Crystal	Symmetry	Case	measured	Theory	Remark	Atomic volume [Å³ per atom]
CdTi₄P₄S	#139	P = 16 GPa	-	MACE-MPA-0 (machine-learned potential)	-	16
ordered WS₁.₅Se₀.₅	#26	-	-	GFN1-xTB (tight binding)	-	17
In₃Cu₅O₄	#5	(001) biaxial strain, ε = +2%	-	DFT (r2SCAN)	-	17
InGa4BN6	P3m1	-	-	GFN1-xTB (tight binding)	-	12
TiPtNi₂Si₄	#6	-0.75% uniaxial deformation along [001]	-	PET-OMat-S (machine-learned potential)	doubtful: it relaxed to a cell whose proportions differ from the given one's by over 8%	14
Ga7P4As2Sb	R3m	+0.75% uniaxial strain along [0001]	-	PET-OMAD-S+D3(BJ) (machine-learned potential)	-	21
FePdB2	I-4m2	-	-	MACE-MPA-0 (machine-learned potential)	-	9
TaW	#65	-1.5% uniaxial deformation along [100]	-	DFT-PBEsol	-	16
cubic PbTiO3	Pm-3m	at 8 GPa	PbTiO3 (P4mm) at ambient pressure: volume = 12.66 Å³/atom (90 K, diffraction)	CHGNet 0.3.0 (machine-learned potential)	-	12
WHf₃S₄Te₄	#156	-	-	rVV10	-	25
Sr₂ZrSnO₆	#225	-	-	rigid-ion Morse (force field)	-	14
FeS	Fm-3m	-	FeS (P-62c): volume = 15.08 Å³/atom (294 K, diffraction)	DFT-PBEsol	not the ground state	13
gamma′-Cu₃Al	-	(001) biaxial strain, ε = -2%	-	EAM (force field)	doubtful: it relaxed to a cell whose proportions differ from the given one's by over 8%	12
ZrTaTi₂Si₄	#47	-	-	DFT-PBE	-	16
CZTS (Cu₂ZnSnS₄)	#82	+1.5% uniaxial deformation along [100]	unstrained Cu2ZnSnS4 (I-4): volume = 20.02 Å³/atom (293 K, diffraction)	PET-OMAD-S+D3(BJ) (machine-learned potential)	-	19
IrCu₂Al₃	#42	P = 6 GPa	-	DFT (r2SCAN)	-	13